Computed values

With DFT-PBEsol, we obtain for Ta2MoSi6 in I4/mmm a DOS within ~0.2 eV of EF of 0.225 states/eV per atom.

Calculations on cubic BaZrO3 in Pm-3m with DFT-PBE yield a mean atomic volume of 15.2 Å3/atom. In experiments on it, the volume is 14.73 Å³/atom (diffraction).

Calculations on CuCo2Ni3 in C2/m with DFT-PBEsol yield a ΔEf of 0.03 eV atom⁻¹.

Calculations on YAlO3 in R-3 (biaxially strained by +0.5% in the (0001) plane) with DFT-PBEsol yield an energy relative to the unstrained structure of 0.564 meV atom⁻¹ and an average in-plane stress (tensile positive) of 1.881 GPa.

With DFT (LDA), we obtain for RuNiGaAl in P4mm (-3% biaxial strain in the (001) plane, other dimensions held) a DOS within ~0.2 eV of EF of 0.332 states/eV per atom, a ⟨vF⟩ of 5.617 10⁵ m/s, an energy relative to the unstrained structure of 36.18 meV atom⁻¹ and an average in-plane stress (tensile positive) of -16.52 GPa.

With DFT (LDA), we obtain for Cu4O3 in I4_1/amd (biaxially strained by +3.6% in the (001) plane) a net magnetization of 0.07 μ_B/atom.

Calculations on SnSi5C4Ge2 in P3m1 with DFT-PBEsol yield a DOS within ~0.4 eV of EF of 0.210 states/eV per atom.

With DFT-PBE, we obtain for La3Si2 in P4/mbm (-1.5% (110) biaxial strain, out-of-plane dimension fixed) a mean nearest-neighbour (NN) spacing of 2.883 Å, a d_min(Si–first shell) of 2.420 Å and a maximum distance from Si to its first-shell neighbors of 2.455 Å.